Calculated properties

formula & space group & system & theory & remark & result & experiment \\
\hline
trigonal Ge3C2S2 & P3, #143 & neutral S monovacancy (3-fold site), 28-atom cell & GGA-PBEsol & doubtful: the cells may differ in a second way, such as a distortion that only some of them made, so their differences needn't come from the stated change & largest atomic shift in the host crystal 0.897 Å & - \\
Y2TeO6 & R-3 & neutral Te interstitial, 36-atom cell & GGA-PBEsol & - & largest atomic shift in the host crystal 0.341 Å & - \\
cubic ordered IrIn1.25Ga0.75 & P-43m, #215 & Cd substitutional on Ga, 1 in 6 & r²SCAN & - & ΔE_sub 0.56 eV & - \\
hexagonal Pd2Si & P-62m, #189 & (10-10) face, 16.7 Å film & LDA & - & surface energy per unit area 1.88 J/m² & - \\
BaHg & Pm-3m & neutral Ba vacancy, 32-atom cell & GGA-PBEsol & - & mean outward displacement of first-shell atoms from the defect site 0.130 Å; largest atomic shift in the host crystal 0.164 Å & - \\
CdZnSSe & P3m1 & - & LDA & - & theoretical energy band gap 0.68 eV & Cd0.5Zn0.5S0.5Se0.5 (wurtzite, P63mc): band gap = 2.43 eV (film, 300 K, optical transmission) \\
orthorhombic SiC & Imm2, #44 & Ga substitutional on Si (site 2 of 3), 1 in 15 & SevenNet-0 (machine-learned potential) & - & ΔE_sub 0.24 eV & - \\
monoclinic AlAu & P2_1/m, #11 & (010) face, 5.2 Å film & PET-OMat-S (machine-learned potential) & - & surface energy per unit area 0.95 J/m² & - \\
monoclinic Sn2PbO3 & P2_1/m, #11 & - & PBE+D3(BJ) & doubtful: the gap is so narrow that the bands may be crossed or inverted & theoretical minimum vertical band gap 1.935 eV & - \\
Ga2AlNAs2 & Imm2 & - & PBE+D3 & doubtful: it includes the strain energy of another functional's geometry & ΔEf -0.30 eV per atom & - \\
WMoS2Se2 & Pm & - & optB88-vdW & doubtful: it includes the strain energy of another functional's geometry & ΔEf -0.81 eV per atom & - \\
CdHgTe2 & Pmc21 & (110) surface, 11.9 Å film & PBEsol+D3(BJ) & doubtful: it includes the strain energy of another functional's geometry & surface energy per unit area 0.37 J/m² & - \\
monoclinic NiCoGeSi & P2_1, #4 & (100) face, 9.1 Å film & r2SCAN+rVV10 & - & work function 4.68 eV & - \\
rhombohedral ZnGeN2 & R3m, #160 & (11-20) face, 4.8 Å film & GGA-PBE & - & ionization potential (IP) 5.60 eV & - \\
rhombohedral Be5O4S & R3m, #160 & Se substitutional on S, 1 in 4 & rSCAN & doubtful: it includes the strain energy of another functional's geometry & ΔE_sub 2.10 eV & - \\
CuPt-ordered Ga2AsSb & R3m & (11-20) surface, 6.4 Å film & LDA & - & theoretical minimum vertical band gap 0.480 eV & bulk GaAs0.5Sb0.5 (alloy, F-43m): band gap = 0.81 eV \\